DFT (LDA) predicts that LaCrGe3 in P6_3/mmc (-3% biaxial strain in the (0001) plane) has a net magnetic moment of 0.2 μB/atom. As measured, unstrained LaCrGe3 (hexagonal, P63/mmc) has a saturation moment per atom of 0.24 μB (magnetization).

DFT-PBEsol predicts that LaCrO3 in R-3c (+1.5% uniaxial strain along [0001]) has a net magnetic moment of 0.0 μB/atom.

DFT-PBE predicts that a sheet of VSe2 (+3% uniaxial strain along a shortest lattice vector) has a net magnetic moment of 0.3 μB/atom.

DFT (LDA) gives MnBi in P63/mmc (+2.4% biaxial strain in the (0001) plane) a net magnetic moment of 1.6 μB/atom. In experiments on unstrained MnBi (low-temperature phase (LTP), P63/mmc), the saturation moment per atom is 1.9 μB (low temperature, approximate, magnetometer).

DFT-PBE gives Fe3SnGe in R3m (-1.5% biaxial strain in the (0001) plane) a net magnetic moment of 1.2 μB/atom.

DFT-PBE gives Ba2RuNbO6 in P4/mmm (+2.4% biaxial strain in the (110) plane, other dimensions held) a net magnetic moment of 0.1 μB/atom.

DFT-PBE gives manganese aluminum boride MAB phase (+2.4% uniaxial strain along [100], other dimensions held) a net magnetic moment of 0.2 μB/atom.

DFT (LDA) predicts that SnReS3Se in P3m1 has a net magnetic moment of 0.1 μB/atom.

rev-vdW-DF2 predicts that V2S2SeTe in P3m1 has a net magnetic moment of 0.3 μB/atom.

LAK gives wurtzite manganese(II) oxide in P6_3mc (spins ferromagnetic) a net magnetic moment of 2.5 μB/atom.

DFT-PBEsol predicts that Rb3CrBr6 in I4/mmm (at 4 GPa) has a net magnetic moment of 0.3 μB/atom.

revPBE predicts that FeCoPt2 in Fm-3m (remark: not the ground state) has a net magnetic moment of 1.5 μB/atom.

MS2 predicts that Co2ReGa in Fm-3m has a net magnetic moment of 1.0 μB/atom.

DFT-r2SCAN gives CsInVF5 in Imma a net magnetic moment of 0.0 μB/atom.

rVV10 gives MnZnCl2Br2 in C2/m a net magnetic moment of 0.8 μB/atom.

DFT-PBE predicts that Hf3Co2PtPb3 in P-6 has a net magnetic moment of 0.0 μB/atom.

DFT-PBEsol gives CoFe2 in Fmmm (-3% biaxial strain in the (001) plane) a net magnetic moment of 2.2 μB/atom.

DFT-r2SCAN predicts that Mn4P in Pm-3m (remark: not the ground state) has a net magnetic moment of 3.0 μB/atom.

DFT-PBEsol predicts that Co2PtMn in Pmmm (remark: not the ground state; doubtful) has a net magnetic moment of 0.8 μB/atom.

DFT-PBEsol predicts that spinel nickel chromite in Fd-3m (+4.5% biaxial strain in the (001) plane) has a net magnetic moment of 0.6 μB/atom. As measured, unstrained NiCr2O4 (spinel, Fd-3m) has a saturation moment per atom of 0.0471 μB.

LAK predicts that ScFe2BiO6 in R3 has a net magnetic moment of 0.6 μB/atom.

DFT-PBEsol gives rhombohedral BiFeO3 in R3c (+2.25% biaxial strain in the (0001) plane, other dimensions held) a net magnetic moment of 0.0 μB/atom. Experimentally, BiFeO3 (perovskite) has a saturation moment per atom of 0.01 μB (in a saturating field, 5 K, weak ferromagnetism of canted antiferromagnet, epitaxial film, SQUID magnetometry).

DFT (LDA) gives NiFe in R-3m a net magnetic moment of 1.5 μB/atom. When Fe0.5Ni0.5 (alloy, Fm-3m) is measured, the saturation moment per atom is 1.65 μB (magnetisation).

DFT-PBE predicts that YCoAs in P63/mmc has a net magnetic moment of 0.0 μB/atom.